Q: What does DFT-PBEsol give for hexagonal DyAgSn (space group P6₃mc)?
A: The atomic volume is 22.8 A^3/atom.

Task: estimate the DFT-r2SCAN result for MnRuSn4 (space group I422).
Answer: atomic volume 20.0 A^3/atom

Q: What does DFT-r2SCAN give for kagome FeSn (space group P6/mmm)?
A: The atomic volume is 18.4 A^3/atom.
Measurements on it find a volume of 18.15 Å³/atom (diffraction).

Task: estimate the r2SCAN+rVV10 result for trigonal Li₂AgF₃ (space group P-3m1).
Answer: atomic volume 9.8 A^3/atom

Task: estimate the DFT-r2SCAN result for HfCuSi2 (space group P4/nmm).
Answer: atomic volume 15.1 A^3/atom

Task: estimate the DFT-r2SCAN result for tetragonal Ca₂BeN₂ (space group I4/mmm).
Answer: atomic volume 14.4 A^3/atom

Task: estimate the DFT-r2SCAN result for orthorhombic Cu₂SnTe₂S (space group Cmc2₁).
Answer: atomic volume 25.6 A^3/atom

Task: estimate the DFT-r2SCAN result for orthorhombic W₃MnB₃ (space group Cmcm).
Answer: atomic volume 10.4 A^3/atom

Task: estimate the DFT-r2SCAN result for Cs2CuF6 (space group I4/mmm).
Answer: atomic volume 19.8 A^3/atom
Experiment gives Cs2CuF6 (Fm-3m) a volume of 19.41 Å³/atom (diffraction).

Task: estimate the r2SCAN+U+rVV10 result for monoclinic Ba₂SrY₂Cu₂PtO₁₀ (space group C2/m).
Answer: atomic volume 13.8 A^3/atom

Q: What does DFT-r2SCAN give for trigonal Pb₃Zr₂TiO₉ (space group P3m1)?
A: The atomic volume is 13.9 A^3/atom.

Q: What does DFT-r2SCAN give for InAl(BO3)2 (space group R-3)?
A: The atomic volume is 9.1 A^3/atom.

Q: What does DFT-PBEsol give for hexagonal TiCrC₂ (space group P6₃/mmc)?
A: The atomic volume is 8.9 A^3/atom.

Q: What does DFT-r2SCAN give for monoclinic Mg₂GeSiN₄ (space group Pc)?
A: The atomic volume is 11.2 A^3/atom.

Task: estimate the DFT-r2SCAN result for rhombohedral BiSc(BO₃)₂ (space group R-3).
Answer: atomic volume 11.4 A^3/atom

Task: estimate the DFT-r2SCAN result for Ca3Ga3N5 (space group P-1).
Answer: atomic volume 13.8 A^3/atom